LDA (VWN) run on Heusler AlCu2Sc (110), 6.5 Å thick layer finished: electronic density of states near the Fermi level (within about 0.2 eV) = 0.612 states/eV per atom
HSE12s run on CaAuBi (space group F-43m), (110) surface, 19.4 Å film (remark: doubtful: it includes the strain energy of another functional's geometry) finished: specific surface energy = 0.67 J/m2
PBEsol run on tetragonal scheelite BVO, iridium-on-vanadium substitution, on 1 of 4 sublattice sites (remark: doubtful: the moment doesn't fit the electron count, so bands are partly filled on this k-mesh) finished: total magnetic moment per cell = 0.667 μB, maximum spin magnetic moment on a single atom = 0.268 μB
HSE06 run on Cd3Hg2Se5 (space group Cm), Te substituting for Se (site 3 of 5), 1 in 15 finished: substitution energy E_sub = 0.34 eV
r2SCAN+rVV10+SOC run on CdHgZn2Se4 (space group P1), In substituting for Zn (site 2 of 2), 1 in 8 (remark: doubtful: it includes the strain energy of another functional's geometry) finished: substitution energy E_sub = 1.01 eV
OFR2 run on Al8Cu4Yb (space group Immm), neutral ytterbium on the copper site, relative to the pure elements, supercell of 26 atoms (remark: doubtful: it includes the strain energy of another functional's geometry) finished: defect formation enthalpy ΔHf = 3.19 eV
HSE06 run on geikielite (MgTiO3) (space group R-3), Cd substituting for Ti, 25% Cd (remark: doubtful: two programs disagree under PBEsol) finished: avg. dopant–NN distance (6 neighbors) = 2.193 Å
r²SCAN run on ZrTeS4, selenium-on-sulfur substitution (next to 2 Te and 1 Zr) in a sheet, on 1 of 48 sublattice sites (remark: doubtful: the cells may differ in a second way, such as a distortion that only some of them made, so their differences needn't come from the stated change) finished: lattice constant a = 3.760 Å, unit-cell parameter b = 6.602 Å, distance between the outermost atomic planes = 3.195 Å, avg. dopant–NN distance (3 neighbors) = 2.757 Å, relative change in area per atom = 0.640 %
BEEF-vdW run on PdLaAs (space group P63/mmc), antimony-on-arsenic substitution, on 1 of 8 sublattice sites (remark: doubtful: the average over energy may be far from the value at the Fermi level itself, and can even change the other way) finished: electronic density of states near the Fermi level (within about 0.4 eV) = 0.500 states/eV per atom
r²SCAN run on SnFe8 (001) (space group I4/mmm), 3.6 Å thick layer finished: specific surface energy = 1.97 J/m2
r2SCAN+rVV10 run on ordered Cd0.6Zn0.4Te (010) (space group Cm), 8.9 Å thick layer finished: calculated band gap = 1.95 eV [observed: Cd0.6Zn0.4Te (alloy, F-43m): band gap 1.84 eV (film, 4.5 K, exciton photoluminescence plus binding energy)]
PBEsol run on BaCuBSe3 (space group C2/m) finished: smallest interatomic separation = 1.937 Å
EAM (force field) run on Pt5Cu (space group Cmmm) finished: lowest optical-branch frequency at the BZ center (negative for an imaginary mode) = 92.70 1/cm
HSE06+D3 run on ordered Zr0.75Ti0.25Se2 (space group R-3m) finished: calculated band gap = 0.64 eV
r2SCAN+D3(BJ) run on PtS2O8 (space group C2/m), neutral oxygen vacancy (site 3 of 3), 33-atom supercell finished: calculated largest energy gap near the Fermi level = 2.134 eV, calculated highest occupied to lowest unoccupied eigenvalue gap = 2.134 eV
PBEsol run on LaY3Ru4Pb4Si4 (space group Cm) finished: electronic density of states near the Fermi level (within about 0.4 eV) = 0.402 states/eV per atom, mixing energy relative to LaRuPbSi and YRuPbSi in the P21/m structure = 5.144 meV per atom
PBEsol run on AlAu4Y5 (101) (space group P4/mmm), 13.9 Å thick layer finished: specific surface energy = 1.45 J/m2
B3LYP run on BaP3 (space group P21/c), strontium-on-barium substitution, on 1 of 8 sublattice sites finished: calculated largest energy gap near the Fermi level = 2.482 eV, calculated highest occupied to lowest unoccupied eigenvalue gap = 2.482 eV
optB88-vdW run on Zn3Au4Ti (space group P4/mmm), nickel-on-gold substitution, on 1 of 16 sublattice sites finished: electronic density of states near the Fermi level (within about 0.4 eV) = 0.508 states/eV per atom
PET-OMAD-S+D3(BJ) (machine-learned potential) run on Al3GaAs2Sb2 (space group Pm) finished: B0 = 62 GPa
r²SCAN run on MnMoWV (space group F-43m), neutral vanadium on the manganese site, 32-atom supercell (remark: doubtful) finished: average outward movement of the atoms coordinating the defect site = 0.002 Å, maximum host-atom displacement = 0.013 Å
PBEsol+SOC run on CsCl-type RhSm (110), 4.8 Å thick layer finished: specific surface energy = 0.95 J/m2
HSE06 run on Cd5Zn2Te7 (space group R3m), neutral Cd vacancy (site 1 of 5), 42-atom cell finished: calculated largest energy gap near the Fermi level = 1.138 eV, calculated highest occupied to lowest unoccupied eigenvalue gap = 0.000 eV
PBEsol run on PtSTe (space group P21/m), (010) surface, 13.6 Å film finished: specific surface energy = 0.97 J/m2
LDA run on TlSe-type InKS2 (101), 12.6 Å thick layer (remark: doubtful: it includes the strain energy of another functional's geometry) finished: specific surface energy = 0.52 J/m2
r2SCAN+D4 run on BiSbTe3 (space group R3m), 2D sheet, layer count 3 finished: calculated minimum direct energy gap = 0.607 eV
N12-SX run on Hg2STe (space group I-42d), (110) surface, 4.4 Å film finished: calculated minimum direct energy gap = 1.988 eV
LDA run on Ir4Mg (110) (space group I4/m), 17.2 Å thick layer finished: work function Φ = 5.16 eV
HSE06 run on VMo3Te8 (space group P-6m2), antimony-on-tellurium substitution (site 3 of 4), on 1 of 24 sublattice sites (remark: doubtful: the moment doesn't fit the electron count, so bands are partly filled on this k-mesh) finished: calculated highest occupied to lowest unoccupied eigenvalue gap = 0.000 eV, total magnetic moment per cell = 2.5 μB, maximum spin magnetic moment on a single atom = 1.496 μB
PBEsol run on ordered Ga0.5Al0.5Sb (100) (space group Pmn21), 4.3 Å thick layer finished: EA = 3.86 eV
HISS run on TiAg2MgSe4 (100) (space group I-4), 8.9 Å thick layer finished: calculated band gap = 2.28 eV
r2SCAN+rVV10 run on Li4TeO5 (space group P-1), nitrogen-on-oxygen substitution (site 5 of 5), on 1 of 20 sublattice sites finished: total magnetic moment per cell = 1 μB, maximum spin magnetic moment on a single atom = 0.685 μB